Simulation summary

We ran LDA on cubic calcium stannate and found that its calculated smallest direct gap is 2.187 eV.

In the lab, unstrained CsBr (CsCl type, Pm-3m) shows a band gap of 7.3 eV (mostly low-temperature values). When cesium bromide (Pm$\bar{3}$m) (lattice parameters set to TlBr values) is calculated with r²SCAN, the calculated smallest direct gap is 4.982 eV.

When InVN2Cl2 (Cm) is calculated with HSE06, the calculated smallest direct gap is 2.830 eV.

In experiments on In0.5Ga0.5N (alloy, wurtzite, P63mc), the band gap is 1.75 eV (film, 295 K, optical absorption). We ran PBE0 on indium gallium nitride (InGaN$_2$) (P3m1) and found that its calculated smallest direct gap is 2.105 eV.

When potassium lead iodide (K$_4$PbI$_6$) (Pbam) is calculated with PBEsol, the calculated smallest direct gap is 3.062 eV.

When zirconium germanate (P$\bar{4}$m2) is calculated with HSE06@PBE, the calculated smallest direct gap is 2.390 eV.

We ran r²SCAN on β-Ge3N4 (P63/m) and found that its calculated smallest direct gap is 2.602 eV.

We ran SCAN on Ge$_6$SeTe$_5$ (Cm) and found that its calculated smallest direct gap is 0.562 eV.

When selenium disulfide (C2) is calculated with HSE06@PBE, the calculated smallest direct gap is 2.382 eV.

We ran PBE on Hf2S3Se (Imm2) and found that its calculated smallest direct gap is 0.232 eV.

When MgHgSeTe (R3m) is calculated with HSE06, the calculated smallest direct gap is 0.901 eV.

Experiment gives Al3GaO6 (alloy, R-3c) a band gap of 7.88 eV (film, XPS energy-loss onset). When aluminum gallium oxide (Al$_3$GaO$_6$) (R3) is calculated with PBE0@PBE, the calculated smallest direct gap is 7.450 eV.